Calculated properties

With HSE06 hybrid DFT, we obtain for Al3Ru4W [I4/mmm] an average volume per atom of 14 Å³/atom.

With r2SCAN meta-GGA, we obtain for Tl2H2I3Br [Fmm2] a mean high-frequency relative permittivity of 4.768 and a long-wavelength index of refraction (isotropic average) of 2.183.

Calculations on L12 Rh3Ta [Pm-3m] with DFT-LDA yield an average volume per atom of 14 Å³/atom. As measured, it has a volume of 14.38 Å³/atom (diffraction).

With DFT-LDA, we obtain for V3HfS3Se5 [P3m1] a DOS near E_F (about ±0.4 eV) of 0.682 states/eV per atom, a spin polarisation in the vicinity of the Fermi level of 54.19 % and a largest local magnetic moment (spin contribution) of 1.135 μB.

Calculations on YLaAl4 [F-43m] with r2SCAN meta-GGA yield a DOS near E_F (about ±0.2 eV) of 0.625 states/eV per atom.

With MS2, we obtain for RbLi2SbBr6 [R-3] (-1.6% biaxial strain in the (0001) plane) an elastic strain energy of 2.077 meV per atom and an average in-plane stress (tensile positive) of -0.596 GPa.

With HSE06 hybrid DFT, we obtain for NiIrTa [P6_3/mmc] an elastic stiffness constant C33 of 585.4 GPa, an elastic stiffness constant C44 of 94.06 GPa, a Poisson's ratio (Voigt–Reuss–Hill average) of 0.327, a speed of sound (longitudinal, polycrystalline) of 5.115 km s⁻¹, a v_t (polycrystal) of 2.591 km s⁻¹ and a Θ_D (elastic) of 360.1 K.

With HSE06 hybrid DFT, we obtain for ZrSc2N3 [Immm] a lowest optical phonon frequency at Γ (imaginary shown as negative) of 217.5 cm⁻¹.

Calculations on Ag2ZnMgCs2Se4 [C222] with r2SCAN meta-GGA yield an ε_s of 10.

With DFT-LDA, we obtain for Al2CdZnBr8 [P1] a theoretical minimum direct energy gap of 3.193 eV.

Calculations on NbMo3C2N2 [P-3m1] with mBEEF yield a DOS near E_F (about ±0.2 eV) of 0.260 states/eV per atom.

Calculations on GaSb3SeTe5 [Pm] with PET-OMat-S+D3(BJ) (machine-learned potential) yield an average volume per atom of 29 Å³/atom.